Simulation summary

| crystal | space group | system | experimental value | method | remark | maximum zone-center phonon frequency (no LO-TO splitting) [1/cm] |
|---|---|---|---|---|---|---|
| 1T-titanium(IV) selenide | - | (0001) in-plane biaxial strain of +1% | - | PBE+D3(BJ) | without LO-TO splitting | 306 |
| CsCl-type RbI | Pm-3m | -2% biaxial strain in the (001) plane | RbI (Fm-3m): highest zone-centre phonon 76 cm⁻¹ (film, far-infrared transmission) | PBE | without LO-TO splitting | 64 |
| rhombohedral Eu2ZnAl3 | R-3m | - | - | MACE-MPA-0 (machine-learned potential) | without LO-TO splitting | 265 |
| BeBr2 | Ibam | -3.6% uniaxial strain along [001] | unstrained BeBr2 (Ibam): highest zone-centre phonon 585 cm⁻¹ (powder, Raman spectroscopy) | PBE+D3(BJ) | without LO-TO splitting | 605 |
| rhombohedral In6GaPAs6 | R3m | - | - | PET-OMat-S (machine-learned potential) | without LO-TO splitting | 299 |
| rutile tin(IV) oxide | P42/mnm | -0.75% [100] uniaxial strain | unstrained SnO2 (rutile, P42/mnm): highest zone-centre phonon 776 cm⁻¹ (B2g Raman) | SevenNet-l3i5 (machine-learned potential) | without LO-TO splitting | 726 |
| rhombohedral In3Al2As3P2 | R3m | - | - | PET-OMat-S (machine-learned potential) | without LO-TO splitting | 410 |
| cubic dicesium sulfide | Fm-3m | - | - | PBE | without LO-TO splitting | 119 |
| CoAu2Cu | C2/m | - | - | SevenNet-0 (machine-learned potential) | without LO-TO splitting | 210 |
| InGa3Se3S | P3m1 | - | - | PET-MAD-S 1.6+D3(BJ) (machine-learned potential) | without LO-TO splitting | 324 |
| orthorhombic In5P2As3 | Imm2 | - | - | PET-MAD-S 1.6 (machine-learned potential) | without LO-TO splitting | 314 |
| rhombohedral SnHgSe2 | R-3m | - | - | MACE-MPA-0 (machine-learned potential) | without LO-TO splitting | 124 |